Simulation summary

[DFT (r2SCAN)] ordered Mo0.5W0.5Ge2 (space group Cmmm, No. 65), P = 3 GPa: a = 4.671 angstrom, lattice parameter b = 8.143 angstrom, lattice constant c = 4.673 angstrom, crystallographic density D_x = 10.66 g/cm^3, mean nearest-neighbor separation = 2.656 angstrom, smallest first-neighbour distance of molybdenum = 2.683 angstrom
[DFT (PBEsol)] Rb2LiIrCl6 (space group I4/m): a = 6.928 angstrom, lattice constant c = 9.837 angstrom, crystallographic density D_x = 4.100 g/cm^3, mean nearest-neighbor separation = 2.577 angstrom
[hybrid DFT (HSE06)] AgInGeSe4 (space group I-4), +0.5% uniaxial strain along [001]: a = 5.850 angstrom, lattice constant c = 11.06 angstrom, crystallographic density D_x = 5.363 g/cm^3, mean nearest-neighbor separation = 2.453 angstrom, smallest first-neighbour distance of selenium = 2.376 angstrom, maximum first-shell Se–neighbour separation r_max = 2.682 angstrom
[DFT (r2SCAN)] ThCr2Si2-type SrCo2Si2, (001) biaxial strain, ε = +1%: a = 3.943 angstrom, lattice constant c = 10.71 angstrom, crystallographic density D_x = 5.221 g/cm^3, mean nearest-neighbor separation = 2.444 angstrom, smallest first-neighbour distance of strontium = 3.207 angstrom, maximum first-shell Sr–neighbour separation r_max = 3.324 angstrom; vs lab value: unstrained SrCo2Si2 (I4/mmm): a = 3.974 Å (powder X-ray diffraction)
[DFT (r2SCAN)] TiMnPt2 (space group I4/mmm): a = 3.986 angstrom, lattice constant c = 7.529 angstrom, crystallographic density D_x = 13.69 g/cm^3, mean nearest-neighbor separation = 2.741 angstrom
[r2SCAN+rVV10] PtAlF6 (space group C2/m, No. 12): a = 4.974 angstrom, lattice constant c = 4.921 angstrom, crystallographic density D_x = 5.817 g/cm^3, mean nearest-neighbor separation = 1.832 angstrom, β (conventional cell) = 106.5 deg
[DFT (r2SCAN)] MoSi (space group P4/nmm): a = 3.182 angstrom, lattice constant c = 5.500 angstrom, crystallographic density D_x = 7.398 g/cm^3, mean nearest-neighbor separation = 2.574 angstrom
[hybrid DFT (HSE06)] half-Heusler ScRhTe: a = 6.253 angstrom, crystallographic density D_x = 7.482 g/cm^3, mean nearest-neighbor separation = 2.708 angstrom, smallest first-neighbour distance of rhodium = 2.708 angstrom, maximum first-shell Rh–neighbour separation r_max = 2.708 angstrom
[DFT (r2SCAN)] Li (space group Im-3m): a = 3.477 angstrom, crystallographic density D_x = 0.548 g/cm^3, mean nearest-neighbor separation = 3.011 angstrom, smallest first-neighbour distance of lithium = 3.011 angstrom, maximum first-shell Li–neighbour separation r_max = 3.011 angstrom; vs lab value: a = 3.49 Å (bcc), density = 0.534 g/cm³ (specific gravity)
[DFT (r2SCAN)] halite (common salt): a = 5.586 angstrom, crystallographic density D_x = 2.227 g/cm^3, mean nearest-neighbor separation = 2.793 angstrom, smallest first-neighbour distance of chlorine = 2.793 angstrom, maximum first-shell Cl–neighbour separation r_max = 2.793 angstrom; vs lab value: a = 5.63 Å (NaCl type, 298 K), density = 2.2 g/cm³ (rocksalt, 298 K)
[DFT (r2SCAN)] zinc blende indium monophosphide (space group F-43m, No. 216): a = 5.905 angstrom, crystallographic density D_x = 4.704 g/cm^3, mean nearest-neighbor separation = 2.557 angstrom, smallest first-neighbour distance of phosphorus = 2.557 angstrom, maximum first-shell P–neighbour separation r_max = 2.557 angstrom; vs lab value: a = 5.869 Å (zincblende, table headed low temperature), density = 4.8 g/cm³ (given as specific gravity)
[hybrid DFT (HSE06)] ZrMn2O6 (space group P-31m, No. 162), P = 2.5 GPa (remark: not the ground state): a = 4.823 angstrom, lattice constant c = 4.535 angstrom, crystallographic density D_x = 5.400 g/cm^3, mean nearest-neighbor separation = 1.897 angstrom, smallest first-neighbour distance of manganese = 1.871 angstrom, maximum first-shell Mn–neighbour separation r_max = 1.871 angstrom